Simulation summary

We ran rev-vdW-DF2 on ZrSnSe3 [P21/m] and found that its D_calc is 5.40 g/cc and its energy above the convex hull of competing phases is 33 meV/atom.
When MgBe2N2 [P-3m1] is calculated with HSE06 hybrid DFT, the calculated electronic band gap is 5.40 eV.
We ran HSE06 hybrid DFT on NaH [P63/mmc] and found that its calculated electronic band gap is 4.26 eV.
When Cs2AgBiI6 [I4/m] is calculated with r2SCAN+rVV10, the formation energy per atom is -1.00 eV atom⁻¹.
When AgO [Pm-3n] is calculated with r2SCAN meta-GGA, the V/N is 13.0 A^3/atom. Experimentally, AgO (C2/c) has a volume of 13.31 Å³/atom (diffraction).
When HgSnBiSb [P-3m1] is calculated with r2SCAN meta-GGA, the formation energy per atom is 0.05 eV atom⁻¹.
We ran r2SCAN meta-GGA on LiHf2Re [Fm-3m] and found that its formation energy per atom is -0.20 eV atom⁻¹.
We ran r2SCAN meta-GGA on MnScCrSe4 [P2/m] (remark: the magnetic order is undecided) and found that its maximum on-site magnetic moment is 4.29 μ_B, its magnetic polarization J is 0.62 T, its spin polarization ratio at the Fermi energy (absolute value) is 97 % and its energy change from FM to the most stable non-FM ordering is 0.0 meV per magnetic atom.
We ran r2SCAN meta-GGA on Ra2BiTaO6 [I4/m] and found that its average energy of the polar LO modes is 67 meV, its high-frequency dielectric constant ε∞ used in the polaron model is 5.15 and its static dielectric constant ε0 in the Fröhlich polaron model is 143.6.
We ran r2SCAN meta-GGA on Au3TaTe4 [P-43m] and found that its V/N is 31.1 A^3/atom.
We ran optB86b-vdW on Sc2Pt2SnTe [P-4m2] and found that its V/N is 21.6 A^3/atom.
When Ti2W3Tc [P4/mmm] is calculated with DFT (PBEsol), the square-wire resistivity ρ (w = 8 nm, T = 300 K) is 15.8 uOhm cm.
We ran r2SCAN meta-GGA on Sc2Pt3In [P-3m1] and found that its formation energy per atom is -1.13 eV atom⁻¹.
We ran r2SCAN+D4 on H3SI [P63mc] and found that its V/N is 20.1 A^3/atom.
When Mg2Ir3Ge [P-3m1] is calculated with r2SCAN meta-GGA, the formation energy per atom is -0.44 eV atom⁻¹.
We ran r2SCAN meta-GGA on M'-YTaO4 [P2/c] and found that its V/N is 12.3 A^3/atom. As measured, YTaO4 (P2/c) has a volume of 12.22 Å³/atom (diffraction).
When BaAlSi3 [I4mm] is calculated with r2SCAN, from the optical spectrum, the plasma frequency ωp of the free electrons is 6.00 eV.
We ran phonons alone in r2SCAN, at 300 K on HfTi3Os4 [Im-3m] and found that its electron λ_mfp (300 K, r2SCAN) is 57.9 nm.
We ran r2SCAN+rVV10 on RbICl2 [P21/c] and found that its formation energy per atom is -1.32 eV atom⁻¹. In experiments on RbICl2 (Pnma), the formation enthalpy is -491.3 kJ/mol (powder, reaction calorimetry with aqueous silver nitrate).
We ran r2SCAN+rVV10 on SrLaTl2As3 [P21/m] and found that its V/N is 29.6 A^3/atom.
When NaBaIrH6 [F-43m] is calculated with PBEsol, quasi-harmonic to first order, the orientationally averaged linear TEC α at T = 300 K (GGA-PBEsol) is 25.8 ppm/°C and the PBEsol Grüneisen parameter γ at 300 K is 1.56.
When BiInSe [R-3m] is calculated with HSE06 with spin-orbit coupling, the HSE06 band gap including spin–orbit coupling is 0.00 eV.
We ran DFT-LDA on RaBe2Cl6 [P1] and found that its 1/α at 30.4 nm (TDDFT) is 187.8 nm, its 1/α at 58.4 nm (TDDFT) is 8.8 nm, its 30.4 nm reflectivity calculated with time-dependent DFT is 0.40 %, its 58.4 nm reflectivity calculated with time-dependent DFT is 14.6 % and its ratio of the absorption depth at 30.4 nm to that at 58.4 nm is 21.3.
When LiLaGe2 [Pnma] is calculated with r2SCAN+rVV10, the transport spin polarization (negative if minority spins dominate) is 0.0 %, the rms Fermi velocity is 3.86 10⁵ m/s, the smallest principal value of the plasma frequency tensor is 1.60 eV, the resistivity–MFP product is 47.8 10⁻¹⁶ Ω m², the ρλ along the best axis is 31.3 10⁻¹⁶ Ω m² and the ρ × λ (worst-case axis) is 72.0 10⁻¹⁶ Ω m².
We ran r2SCAN with independent particles and HSE06's gap on Hg3GeF6 [Cmmm] and found that its spread of the absorption onset energy E_onset between polarisations is 1.82 eV.
We ran r2SCAN+D4 on Ta2BSe2 [P-3m1] and found that its magnetic moment per atom is 0.00 μB per atom.
We ran r2SCAN meta-GGA on Rh4GeP [P4/mmm] (wavelength: 960, thickness: 10) and found that its lowest principal plasma energy is 6.85 eV, its R(960 nm) is 81 %, its Q_LSP (−ε′/ε″) at 960 nm is 1.54, its L* is 76, its colour coordinate a* is -6 and its CIE b* is 0.00.
When Pb2ZnF6 [I4/mmm] is calculated with r2SCAN meta-GGA, the magnetic moment per atom is 0.00 μB per atom.
We ran r2SCAN meta-GGA on Mg2Pt3AlGe3 [I-4m2] and found that its formation energy per atom is -0.65 eV atom⁻¹.
When Cs3Sn2Sb2Br [I4cm] is calculated with r2SCAN+rVV10, the magnetic moment per atom is 0.00 μB per atom.
We ran r2SCAN+rVV10 with independent particles and HSE06's gap, at long wavelengths on Tl2SrCl4 [I4/mmm] (gap: HSE06, wavelength: 589, thickness: 500) and found that its static refractive index in the independent-particle approximation is 2.00 and its long-wavelength birefringence in the independent-particle approximation is 0.020.
When BiGeAsO6 [P312] is calculated with DD-r2SCANH with spin-orbit coupling, the calculated electronic band gap is 4.03 eV.